Volume: theory against experiment

NaFeF4 (P21/c): calculated: PBE+U 13.59 Å³/atom; r²SCAN+U 12.8 Å³/atom | lab: 12.99 Å³/atom (diffraction)
Cu3Sn (Pmmn): calculated: SevenNet-l3i5 (machine-learned potential) 14.42 Å³/atom; optB88-vdW 14.74 Å³/atom; PBEsol 14.03 Å³/atom; PBE 14.63 Å³/atom; LDA 13.34 Å³/atom | lab: 14.05 Å³/atom (diffraction)
CuC6O2NH4 (Fdd2): calculated: r²SCAN+rVV10 10.36 Å³/atom | lab: 11.05 Å³/atom (296 K, diffraction)
Ag2Mo3Te3O16 (C2): calculated: r2SCAN 14.27 Å³/atom; SevenNet-l3i5 (machine-learned potential) 14.94 Å³/atom; PBEsol 13.74 Å³/atom | lab: 14.22 Å³/atom (293 K, diffraction)
perovskite YbVO3: calculated: r²SCAN+U 10.96 Å³/atom; r2SCAN 10.86 Å³/atom; PET-OMat-S (machine-learned potential) 11.31 Å³/atom; PBEsol 10.59 Å³/atom | lab: 10.99 Å³/atom (diffraction)
Ba2Cu5F14 (C2/c): calculated: r2SCAN 13.19 Å³/atom; r²SCAN+U 13.16 Å³/atom | lab: 13.23 Å³/atom (diffraction)
ernstburkeite (C2H30MgO18S2): calculated: r²SCAN+rVV10 9.32 Å³/atom | lab: 9.89 Å³/atom (diffraction)
HfSnS3 (Pnma): calculated: PBEsol 22.89 Å³/atom; HSE06 25.26 Å³/atom; PBE 25.37 Å³/atom; LDA 22 Å³/atom; SevenNet-l3i5 (machine-learned potential) 25.17 Å³/atom | lab: 23.42 Å³/atom (diffraction)
SbTeI (C2/m): calculated: PBEsol 34.38 Å³/atom; HSE06 38.43 Å³/atom; PBE 39.76 Å³/atom; PBE0 38.21 Å³/atom; LDA 32.95 Å³/atom | lab: 34.63 Å³/atom (diffraction)
beta-CdC2O4: calculated: r²SCAN+rVV10 11.43 Å³/atom; r²SCAN+D4 11.56 Å³/atom; HSE06 12.27 Å³/atom; r2SCAN 11.78 Å³/atom | lab: 11.66 Å³/atom (293 K, diffraction)
Sr2Sn (Pnma): calculated: PBEsol 36.62 Å³/atom; r2SCAN 38.3 Å³/atom; HSE06+D3 35.44 Å³/atom; HSE06 38.43 Å³/atom; PBE 38.64 Å³/atom | lab: 37.95 Å³/atom (diffraction); 37.94 Å³/atom (diffraction)
Tl3Cu4USe6 (P21/c): calculated: r2SCAN 24.08 Å³/atom | lab: 23.15 Å³/atom (100 K, diffraction)